First-principles data

Task: estimate the DFT (r2SCAN) result for Ni3Mn [P63/mmc, no. 194].
Answer: mean atomic volume 11.3 Å3/atom
In the lab, Ni3Mn (Pm-3m) shows a volume of 11.60 Å³/atom (diffraction).

Task: estimate the r2SCAN+rVV10 result for Mg2TiO6Se [R-3, no. 148] (spin-unpolarized).
Answer: calculated density 3.89 g/cm3 and E_coh 5.37 eV/atom

Task: estimate the DFT (r2SCAN) result for Ni2Pd3 [P4/nmm].
Answer: maximum atomic magnetic moment μ_max 0.91 μB, magnetization 0.43 T, spin polarization ratio at the Fermi energy (absolute value) 66 % and magnetic energy difference ΔE = E_other − EFM (lowest-energy other order) 7 meV per magnetic atom

Task: estimate the r2SCAN+rVV10 result for AlGeSe [P2/m, no. 10].
Answer: mean atomic volume 24.6 Å3/atom

Task: estimate the DFT (PBEsol) result for Sc2V2SnGe [I4mm].
Answer: calculated density 5.93 g/cm3, energy relative to competing phases 147 meV/atom and electronic DOS g(EF) 1.21 per eV per atom

Q: What does rev-vdW-DF2 give for Cd3Sb2S [P-6m2, no. 187]?
A: The mean atomic volume is 30.6 Å3/atom.

Q: What does DFT (r2SCAN) give for the (001) surface of Ti5N4 [I4/m]?
A: The surface energy σ is 1.57 J/m².

Task: estimate the DFT (r2SCAN) result for Au2O (aurous oxide) [Pn-3m, no. 224] (spin-unpolarized).
Answer: calculated Eg 0.27 eV